First-principles data

Calculations on YSi2TaO8 (space group I-4m2, No. 119) with GGA-PBE yield an a-axis lattice constant of 6.735 Å and a c-axis lattice parameter of 5.997 Å.
Calculations on ZnCuPt2 (space group Fm-3m, No. 225) with GGA-PBEsol yield an a-axis lattice constant of 6.004 Å, a theoretical density of 15.93 g/cm^3, a mean nearest-neighbour distance of 2.600 Å and a minimum interatomic distance of 2.600 Å.
Calculations on TiHf2S6 (space group P-3m1, No. 164) with PBE+D3(BJ) yield an a-axis lattice constant of 3.530 Å and a c-axis lattice parameter of 17.02 Å.
Calculations on NiCu (space group P-6m2) with GGA-PBEsol yield an a-axis lattice constant of 2.464 Å, a c-axis lattice parameter of 4.094 Å, a theoretical density of 9.429 g/cm^3, a mean nearest-neighbour distance of 2.464 Å and a minimum interatomic distance of 2.464 Å.
With PBE+D3(BJ), we obtain for Sn4S5Se3 (space group Pm, No. 6) an a-axis lattice constant of 6.456 Å, a b-axis length of 3.735 Å and a c-axis lattice parameter of 11.84 Å.
With GGA-PBEsol, we obtain for a Ba-for-Y substitution in InSc3YN5 (space group I4mm, No. 107) (substituted fraction x = 1/5) an a-axis lattice constant of 3.253 Å, a c-axis lattice parameter of 23.56 Å, a ⟨dNN⟩ (dopant site, 6-fold coordination) of 2.546 Å and a ΔV_atom/V_atom of 2.715 %.
Calculations on cristobalite-type boron phosphate with GGA-PBE yield an a-axis lattice constant of 4.439 Å and a c-axis lattice parameter of 6.711 Å. As measured, it has a = 4.341, c = 6.653 Å (H0_7).
With GGA-PBEsol, we obtain for a Mn-for-Ti substitution (site 2 of 3) in VTi3Si4 (space group Pmmm, No. 47) (16.7% Mn substitution) an a-axis lattice constant of 3.457 Å, a b-axis length of 4.191 Å, a c-axis lattice parameter of 7.447 Å, a ⟨dNN⟩ (dopant site, 12-fold coordination) of 2.676 Å and a ΔV_atom/V_atom of -2.013 %.
With GGA-PBE, we obtain for a Cl-for-S substitution in cadmium sulphide (CdS) (space group I-4m2, No. 119) ((001)-oriented, in-plane biaxial strain of -0.5%, 1 of 16 sites doped) an a-axis lattice constant of 4.174 Å, a c-axis lattice parameter of 6.069 Å, a ⟨dNN⟩ (dopant site, 4-fold coordination) of 2.813 Å and a ΔV_atom/V_atom of 1.594 %.
With GGA-PBE, we obtain for YLa5O9 (space group P3m1, No. 156) an a-axis lattice constant of 3.898 Å and a c-axis lattice parameter of 18.39 Å.
With GGA-PBE, we obtain for a P-for-Ge substitution (site 8 of 8) in SnSi7Ge8 (space group P1, No. 1) (substituted fraction x = 1/16) an a-axis lattice constant of 4.031 Å, a b-axis length of 6.912 Å, a c-axis lattice parameter of 13.80 Å, a ⟨dNN⟩ (dopant site, 4-fold coordination) of 2.359 Å and a ΔV_atom/V_atom of -0.815 %.
With r²SCAN, we obtain for a Bi-for-Mn substitution in manganese(II) sulfide (MnS) (space group I-4m2, No. 119) (substituted fraction x = 1/16) an a-axis lattice constant of 3.962 Å, a c-axis lattice parameter of 5.561 Å, a ⟨dNN⟩ (dopant site, 4-fold coordination) of 2.749 Å and a ΔV_atom/V_atom of 2.514 %.
Calculations on a W-for-Ta substitution in NbTaC2 (space group P-6m2, No. 187) (substituted fraction x = 1/8) with GGA-PBEsol yield an a-axis lattice constant of 3.670 Å, a c-axis lattice parameter of 4.384 Å, a ⟨dNN⟩ (dopant site, 5-fold coordination) of 2.116 Å and a ΔV_atom/V_atom of -0.547 %.
With DFT-LDA, we obtain for KLaTi2O6 (space group P4/mmm) an a-axis lattice constant of 3.851 Å and a c-axis lattice parameter of 7.748 Å.
Calculations on half-Heusler lanthanum platinum bismuthide with GGA-PBE yield an a-axis lattice constant of 6.972 Å, a theoretical density of 10.64 g/cm^3, a mean nearest-neighbour distance of 3.019 Å and an average distance d_avg from La to the 4 nearest atoms of 3.019 Å. Experimentally, it has a = 6.867 Å.
With GGA-PBEsol, we obtain for Zn substituting for In in InN (space group F-43m) (1 in 16) an a-axis lattice constant of 4.952 Å, a ⟨dNN⟩ (dopant site, 4-fold coordination) of 2.046 Å and a ΔV_atom/V_atom of -1.548 %.
Calculations on an In-for-Cd substitution (12-fold site) in Cd13K (space group Fm-3c, No. 226) (substituted fraction x = 1/26) with GGA-PBEsol yield an a-axis lattice constant of 13.67 Å, a ⟨dNN⟩ (dopant site, 12-fold coordination) of 2.996 Å and a ΔV_atom/V_atom of 0.519 %.
Calculations on SnTi3 (space group Cmcm, No. 63) with GGA-PBEsol yield an a-axis lattice constant of 5.690 Å, a b-axis length of 10.38 Å, a c-axis lattice parameter of 4.688 Å, a theoretical density of 6.294 g/cm^3, a mean nearest-neighbour distance of 2.794 Å and a minimum interatomic distance of 2.744 Å. Experiment gives it a = 5.87, b = 10.37, c = 4.76 Å (93 K, powder X-ray diffraction, on the paper's own axes). Experiment gives SnTi3 (P63/mmc) a density of 6 g/cm³.
With GGA-PBEsol, we obtain for Ce substituting for La in LaRh2B2C (space group I4/mmm) (1 in 5) an a-axis lattice constant of 3.839 Å, a c-axis lattice parameter of 10.25 Å, a ⟨dNN⟩ (dopant site, 4-fold coordination) of 2.633 Å and a ΔV_atom/V_atom of -0.742 %.
With rev-vdW-DF2, we obtain for Zn3GeO4 (space group R3m, No. 160) an a-axis lattice constant of 3.330 Å and a c-axis lattice parameter of 31.12 Å.
With GGA-PBEsol, we obtain for BST50 (BaSrTi2O6) (space group I4mm, No. 107) an a-axis lattice constant of 5.564 Å and a c-axis lattice parameter of 7.964 Å.
Calculations on TaNbP2 (space group Imm2) with GGA-PBEsol yield an a-axis lattice constant of 3.310 Å, a b-axis length of 3.320 Å and a c-axis lattice parameter of 11.27 Å.
With GGA-PBEsol, we obtain for Al3As2Sb (space group Imm2) an a-axis lattice constant of 4.134 Å, a b-axis length of 12.39 Å, a c-axis lattice parameter of 5.835 Å, a theoretical density of 3.918 g/cm^3, a mean nearest-neighbour distance of 2.492 Å and a minimum interatomic distance of 2.464 Å.
With GGA-PBEsol, we obtain for ZrHf3O8 (space group P-4m2, No. 115) an a-axis lattice constant of 3.561 Å and a c-axis lattice parameter of 10.29 Å.